DFT results

According to Boltzmann equation in r²SCAN+U, perovskite O3TiY (Pnma) has an off-diagonal share of the phonon thermal conductivity at 300 K in an r2SCAN+U BTE calculation of 8.68 % and an average frequency-normalised phonon broadening at 300 K at the r2SCAN+U level of 2.0 %.

At the Boltzmann equation in the hybrid HSE06, with K's mass set to 133 level, KGdCuO3 (C2/m) (temperature: 300, mass of: K, mass: 133.0) shows an average fractional linewidth Γ/ω at T = 300 K from the HSE06 phonon BTE with a fictitious mass for one atomic species of 2.35 %, a wave-like tunneling fraction of κL at 300 K from the HSE06 Boltzmann transport equation with one element's atomic mass altered of 7.02 %, a 4ph share of the total scattering rate of heat-carrying phonons at 300 K (HSE06 phonon BTE, mass substitution on one element) of 9.1 % and a Λ50% of κL accumulation (300 K, BTE, HSE06, one element's mass changed) of 27.2 nm.

At the hybrid DFT (HSE06) level, AlInS3 (P6_1) shows a calculated minimum direct band gap of 3.57 eV and a calculated fundamental gap including spin–orbit effects of 3.47 eV.

At the DFT (r2SCAN) level, Tl2Te3O7 (P-1) (remark: without LO-TO splitting) shows a maximum zone-center phonon frequency (no LO-TO splitting) of 765 cm^-1.

According to hybrid DFT (HSE06), Sn2SiTe6 (C2/c) has a calculated band-gap energy of 1.2 eV.

According to rev-vdW-DF2, BaGaGe (P6_3/mmc) has an atomic volume of 28 Å³ per atom.

At the r²SCAN+U+rVV10 level, Mn3(SeO3)4 (P21/c) (remark: the magnetic order is undecided) shows a magnetization M of 0.0 μ_B/atom.

At the DFT (r2SCAN) level, the (111) surface of Y4PtIn (F-43m) shows a surface energy σ of 1.1 J m-2.

According to HSE06, on the structure from r²SCAN+U, CuNiO12V4 (P-1) has an electronic dielectric constant of 5.02.

At the DFT (r2SCAN) level, ordered Sc2Se0.5S2.5 (C2/m) shows a κL along c at 300 K (r2SCAN-BTE) of 2.97 W/m-K.

According to DFT (r2SCAN), B2Fe5Y (Immm) has a ΔEf of -0.2 eV atom⁻¹.

According to r²SCAN+rVV10, a (10-13)-oriented surface of Co3InSn2 (P6/mmm) has a surface energy σ of 1.6 J m-2.

According to DFT (r2SCAN), CuPt-ordered GaAs0.5P0.5 has a modulus of rigidity (G) of 52 GPa and a Young's modulus (Y) of 129 GPa.

According to DFT (r2SCAN), a (010)-oriented surface of Ca2CeO4 (Pbam) has a surface energy σ of 0.9 J m-2.

At the DFT (r2SCAN) level, As4Ba3Si2 (C2/c) shows a lattice contribution to the thermal conductivity along a at 300 K (Boltzmann transport, r2SCAN functional) of 1.17 W/m-K, a phonon thermal conductivity along b at 300 K from r²SCAN Boltzmann transport calculations of 1.01 W/m-K, a κL along c at 300 K (r2SCAN-BTE) of 1.05 W/m-K, a phonon mean free path at 50% cumulative lattice thermal conductivity at 300 K (BTE, r2SCAN) of 19.6 nm, an isotopically pure average lattice thermal conductivity at 300 K (r2SCAN, BTE) of 1.15 W/m-K and a fractional four-phonon contribution to the inverse lifetime of heat-carrying phonons at 300 K from Boltzmann transport theory at the r2SCAN level of 13.1 %.

At the r²SCAN+rVV10 level, LuN2W (Pnma) shows a phonon mean free path at 50% cumulative lattice thermal conductivity at 300 K (BTE, r2SCAN) of 69.9 nm and a fractional four-phonon contribution to the inverse lifetime of heat-carrying phonons at 300 K from Boltzmann transport theory at the r2SCAN level of 3.4 %.

According to r²SCAN+rVV10, Pt2Sr3 (R-3) has an atomic volume of 29 Å³ per atom.

At the phonons at Γ and the response to a field (r²SCAN) level, calcite-type InBO3 (R-3c) shows an ε_static as supplied to AMSET of 9.5 and an effective polar phonon frequency in energy units of 56 meV.

At the Boltzmann equation in r²SCAN level, La2O7SrW (P2_1/c) shows a wave-like tunneling fraction of the lattice thermal conductivity at 300 K from the Boltzmann transport equation with r2SCAN of 22.66 %, a κph anisotropy (most conductive over least conductive direction) at T = 300 K in r2SCAN of 1.36, a r2SCAN phonon thermal conductivity κph in the direction of poorest heat conduction at 300 K of 1.91 W/m-K, an average frequency-normalised phonon broadening at 300 K at the r2SCAN level of 3.1 % and a r2SCAN BTE lattice thermal conductivity at 300 K, averaged over x, y and z of 2.18 W/m-K.

According to strained cells' levels (r²SCAN, without spin-orbit coupling), ordered Hg0.5Zn0.5S (R3m) has an electron DP constant of 5.1 eV.

According to Meep, on r²SCAN, HfSbTi (I4/mmm) has a WGP extinction ratio at 365 nm of 26.1 dB and a wire-grid polarizer transmittance at 365 nm of 65 %.

At the Boltzmann equation in the hybrid HSE06 level, stannite Cu2SiTe4Zn shows a κph anisotropy ratio (max/min, 300 K, HSE06-BTE) of 1.27, a lattice thermal conductivity along the least conductive direction at 300 K (BTE, HSE06) of 6.10 W/m-K, a mean phonon Γ/ω (HSE06, 300 K) of 1.1 % and a mean phonon thermal conductivity at 300 K from Boltzmann transport with the HSE06 hybrid functional of 7.20 W/m-K.

At the strained cells' stresses (r²SCAN) level, Cu2MgS2Se2Si (C2) shows a longitudinal elastic constant cl (input to AMSET) of 112 GPa.

At the DFT (r2SCAN) level, Al2Li6Mg (R-3m) shows a modulus of rigidity (G) of 26 GPa and a Young's modulus (Y) of 60 GPa.

Experimentally, Cr2O6Te (P42/mnm) has a volume of 10.35 Å³/atom (diffraction). At the r²SCAN+U level, trirutile Cr2O6Te shows an atomic volume of 10 Å³ per atom.

According to DFT (r2SCAN), SbSc4Te4 (C2/m) has an atomic volume of 28 Å³ per atom.

Measurements on TbTaO4 (C2/c) find a band gap of 4.0 eV (optical transmittance). At the hybrid DFT (HSE06) level, TbTaO4 (P2/c) (remark: 4f levels left out) shows a calculated minimum direct band gap of 6.13 eV and a calculated fundamental gap including spin–orbit effects of 5.67 eV.

According to PBEsol, with the gap widened to HSE06's, MgIn2Te4 (magnesium indium telluride) (I-4) has an ε∞ (scissor-corrected to the HSE06 gap) of 7.8 and a static dielectric constant with the band gap corrected to the HSE06 value of 10.8.

At the r²SCAN+U level, Au2GeNiO4 (P2/c) shows a maximum magnetic moment on an individual atom of 1.68 μB, a μ0M of 0.00 T and an energy of the lowest non-ferromagnetic order relative to the ferromagnetic state of -3 meV per magnetic atom.

At the DFT (r2SCAN) level, arsenopyrite iron arsenic sulfide shows a modulus of rigidity (G) of 130 GPa and a Young's modulus (Y) of 304 GPa.

At the DFT (r2SCAN) level, TlAlSiO4 (P21/c) shows an electronic part of the relative permittivity at the r²SCAN level of 3.13.

According to hybrid DFT (HSE06), chalcopyrite LiGaTe2 (I-42d) has a p-type Fermi surface complexity factor calculated with the HSE06 hybrid functional of 0.8, a minimum effective mass of holes over all directions at the HSE06 level of 0.38 m0, a largest eigenvalue of the HSE06 hole effective mass tensor of 0.64 m0, a HSE06 minimum direct VB1–VB2 splitting near the VBM of 0.12 eV, an assured hole complexity factor calculated with the HSE06 hybrid functional of 0.8 and an assured DOS mass md* for holes from HSE06 of 0.46 m0.